Simulation summary

According to HISS, Al1 Ni2 V1 (P4/mmm, No. 123) (-1% biaxial strain in the (001) plane) has a mean atomic volume of 11.5 Å³/atom.
According to BEEF-vdW, Al3 S2 (R3̄m, No. 166) has a mean atomic volume of 17.4 Å³/atom.
According to PBEsol, Mn6GaGe (P4/mmm) (remark: not the ground state) has a theoretical density of 8.476 g cm⁻³, a mean nearest-neighbor separation of 2.497 angstrom, an a-axis length of 3.724 angstrom, a length of lattice vector c of 6.666 angstrom and an average Ge-site bond length (8 nearest neighbors) of 2.495 angstrom.
According to HSE06, Ca1 Cl6 Rb1 Sb1 (P312, No. 149) has a calculated E_gap of 4.47 eV.
At the LDA (VWN) level, beta-MnB (+1.5% biaxial strain in the (010) plane) shows a magnetization M of 0.90 μ_B/atom. In experiments on unstrained MnB (Pnma), the saturation moment per atom is 0.93 μB (VSM).
According to SCAN, As2 Ba1 Ta1 (P6₃/mmc, No. 194) (remark: doubtful: it includes the strain energy of another functional's geometry) has a formation enthalpy of -0.69 eV per atom.
According to PBEsol, N2 O1 Zr2 (C2/m, No. 12) (+2% biaxial strain in the (100) plane) has a mean atomic volume of 12.1 Å³/atom.
According to OFR2, Ge2 Ti1 (P6₂22, No. 180) has a mean density of states in a window of roughly ±0.2 eV centred on EF of 0.458 states/eV per atom.